[PBEsol+DMFT at 600 K, paramagnetic] ScTi6Cl16 [P-3m1, #164], double counting: following, kelvin: 600: gap in the paramagnetic DMFT spectral function = 0.0 eV, mass renormalisation factor within DMFT = 2.1, DMFT Sommerfeld coefficient per mole of formula units = 127.7 mJ/(mol K²), largest persistent on-site moment along one axis in the paramagnetic DMFT solution = 0.6 Bohr magnetons, largest instantaneous local magnetic moment along one axis from DMFT = 1.53 Bohr magnetons
[r2SCAN+U] Cs5Tl2Mn2F11 [Amm2, #38]: E_form = -2.7 eV per atom
[r²SCAN] Ta4ReSi3 [I4/mcm]: total magnetic moment per atom = 0.0 μB per atom
[r²SCAN] LiNbO2 [R-3m]: V/N = 10 Å³ per atom; vs measured: LiNbO2 (P63/mmc): volume = 9.66 Å³/atom (diffraction)
[r²SCAN] Li4Mn2P2S [P4/nmm, #129]: density ρ = 2.66 g/cm^3, E_compound − E_competing phases = 2 meV atom⁻¹, cohesion energy = 3.52 eV per atom
[r²SCAN] HfGaAl [Imma, #74]: E_form = -0.5 eV per atom
[r2SCAN, on the structure from HSEsol, of the electrons alone, at long wavelengths] Cu2SiSe3 [Cmc21, #36]: r2SCAN refractive index = 3.055, birefringence Δn (r2SCAN) = 0.199
[r²SCAN] LiMn3CuP3 [Pmn21, #31]: density ρ = 4.09 g/cm^3, E_compound − E_competing phases = 56 meV atom⁻¹, cohesion energy = 3.67 eV per atom, D(EF) = 0.30 per eV per atom
[r²SCAN] LuYOs6B4 [P6/mmm, #191]: V/N = 13 Å³ per atom
[r2SCANh] Ba3MgTiSiO8 [Cm, #8]: calculated direct band gap = 6.12 eV, density ρ = 5.13 g/cm^3, E_compound − E_competing phases = 46 meV atom⁻¹
[HSE06] Cs2Li2HfTe4 [C222, #21]: calculated band gap = 2.5 eV
[r²SCAN] Rh5Ga2Ge [Pbam, #55]: density ρ = 10.95 g/cm^3, E_compound − E_competing phases = -25 meV atom⁻¹, cohesion energy = 5.16 eV per atom, D(EF) = 0.45 per eV per atom
[r²SCAN] CoFeO2(OH)2 [P21/c]: total magnetic moment per atom = 0.0 μB per atom
[r²SCAN] TmLuF6 [P-6, #174]: density ρ = 7.54 g/cm^3, E_compound − E_competing phases = 13 meV atom⁻¹
[rev-vdW-DF2] AgAs4O6Br [R3m]: E_form = -1.0 eV per atom
[r2SCAN+rVV10] MoSiSe3 [P-1, #2]: largest atom-resolved magnetic moment = 1.53 Bohr magnetons, magnetization = 0.00 T, E(lowest non-FM order) − E(FM) = -281 meV per magnetic atom
[r²SCAN] Ca3TlN [Pm-3m, #221]: V/N = 24 Å³ per atom
[r²SCAN] LiHgReO4 [F-43m, #216]: calculated band gap = 3.3 eV
[r2SCAN+U+rVV10] NaMnF4 [C2/m, #12]: density ρ = 3.37 g/cm^3, E_compound − E_competing phases = 19 meV atom⁻¹
[r²SCAN] dipotassium disilicate (K2Si2O5) [I213, #199]: density ρ = 2.44 g/cm^3, E_compound − E_competing phases = 80 meV atom⁻¹, cohesion energy = 5.46 eV per atom; vs measured: K2Si2O5 (phase not stated): density = 2.456 g/cm³ (298 K)
[a learned potential, which relaxed it where DFT didn't] Na6Mn5Te8 [C2]: volume of the structure optimised with an ML potential alone = 30.88 Å³ per atom, ML-potential formation energy at its own relaxed geometry = -0.794 eV per atom, energy relative to competing phases after MLIP-only relaxation = 51 meV atom⁻¹
[r²SCAN] Mn3Ru3BAs2 [P-62m]: V/N = 13 Å³ per atom
[AFQMC on cohesion (with the RPA's size correction)] RbTlO2 [R-3m, #166]: AFQMC cohesive energy = 3.33 eV per atom, correlation fraction of the cohesive energy (E_coh^corr/E_coh) = 63 %
[r2SCAN+U] Tl5Ni2Cl9 [C2/m, #12]: V/N = 27 Å³ per atom
[r2SCAN+U] Ag5Mn4O10 [P1, #1]: E_form = -1.1 eV per atom
[r²SCAN] ScZrNiSi2 [C2/m, #12]: E_form = -0.9 eV per atom
[PBE] Hf4Co7Ge6 [Im-3m, #229]: V/N = 14 Å³ per atom
[r2SCAN+rVV10] NaLiB2O4 [I-4]: bulk elastic modulus = 163 GPa
[r²SCAN] Ba4Mo13O14N7 [R-3m, #166]: total magnetic moment per atom = 0.0 μB per atom
[r2SCAN+rVV10] antifluorite distrontium silicide: V/N = 37 Å³ per atom; vs measured: Sr2Si (Pnma): volume = 33.35 Å³/atom (diffraction)
[r²SCAN] ZnInON [Pmn21, #31]: density ρ = 6.33 g/cm^3, E_compound − E_competing phases = 51 meV atom⁻¹, cohesion energy = 3.69 eV per atom
[r2SCAN+rVV10] lithium bichromate (Li2Cr2O7) [C2, #5]: calculated direct band gap = 2.76 eV